First-principles data

Formula & Space group & Case & Theory & Remark & Result & measured \\
\hline
Si2O3H2 & R-3 & +2.4% uniaxial strain along [0001], other dimensions held & rev-vdW-DF2 & - & ΔE vs. the undeformed cell 0.056 meV atom⁻¹; longitudinal stress in uniaxial tension (+) or compression (−) 0.390 GPa & - \\
hexagonal LiO & P63/mmc & +0.8% uniaxial strain along [11-20] & DFT (PBE) & without LO-TO splitting & highest optical phonon frequency at Γ 799 cm^-1 & unstrained LiO (P63/mmc): highest zone-centre phonon 790 cm⁻¹ (powder, Raman) \\
HfVS4 & - & sheet & DFT-LDA & - & net magnetization 0.11 Bohr magnetons per atom & - \\
Ti2SnSiO8 & Pmmm & - & r2SCAN meta-GGA & - & average electron effective mass 0.89 m_0 & - \\
magnesium iodide & - & two-dimensional crystal, -1.6% in-plane uniaxial strain perpendicular to the shortest lattice vector & MACE-MPA-0 (machine-learned potential) & without LO-TO splitting & highest optical phonon frequency at Γ 296 cm^-1 & - \\
BaSrIn₂O₅ & #9 & +1.5% [100] uniaxial strain & DFT (PBE) & - & average electron effective mass 0.27 m_0 & - \\
Pb₂CGe & #156 & - & PBE+D3(BJ) & - & DOS within ~0.2 eV of EF 0.411 states/eV per atom; mean Fermi speed 3.967 10⁵ m/s & - \\
NiFe & #12 & -0.8% [001] uniaxial strain & WC & - & DOS within ~0.2 eV of EF 0.870 states/eV per atom; mean Fermi speed 3.005 10⁵ m/s; electron spin polarization in an energy window around EF -60.81 %; highest spin moment of any atom 2.626 Bohr magnetons & unstrained NiFe (alloy, Fm-3m): ordered moment 2.6 μB (for Fe, neutron diffuse scattering) \\
tungsten dioxide & #36 & lattice parameters set to HfO₂ values & DFT (PBE) & - & DOS within ~0.4 eV of EF 1.381 states/eV per atom & - \\
ordered Si₀.₅Ge₀.₅NF & #65 & - & PBE+D3(BJ) & - & cell length a 5.856 angstrom; lattice parameter b 7.400 angstrom; c lattice constant 2.834 angstrom; theoretical density 4.509 g/cm3; ⟨dNN⟩ 1.875 angstrom; maximum first-shell bond length around nitrogen 1.813 angstrom & - \\
AlB₃Sb₄ & #187 & - & r2SCAN meta-GGA & doubtful & DOS within ~0.2 eV of EF 0.245 states/eV per atom & - \\
Mg₂ScTaO₆ & #25 & - & MACE-MPA-0 (machine-learned potential) & - & lowest zone-center optical phonon frequency (negative if imaginary) -169.8 cm^-1 & - \\
CoNiSi₄ & #129 & +3.6% [001]/[100] shear strain & DFT (PBEsol) & - & DOS within ~0.4 eV of EF 0.204 states/eV per atom; ΔE vs. the undeformed cell 5.667 meV atom⁻¹; stress in shear 3.801 GPa & - \\
CsKAgScCl₆ & #129 & - & PET-MAD-S 1.6 (machine-learned potential) & - & formation energy per atom -2.07 eV/atom & - \\
ordered Ta₀.₅Nb₀.₅As₀.₂₅P₀.₇₅ & #5 & -2% [100] uniaxial strain & DFT (PBE) & - & average volume per atom 16.2 Å3/atom & - \\
H₁₂CuSiN₂O₆ & #2 & - & r2SCAN+D3(BJ) & - & theoretical density 2.595 g/cm3; ⟨dNN⟩ 1.076 angstrom; cell length a 4.584 angstrom; lattice parameter b 5.243 angstrom; c lattice constant 6.367 angstrom; ⟨d⟩ from the Si site to its 6 NNs 1.796 angstrom & - \\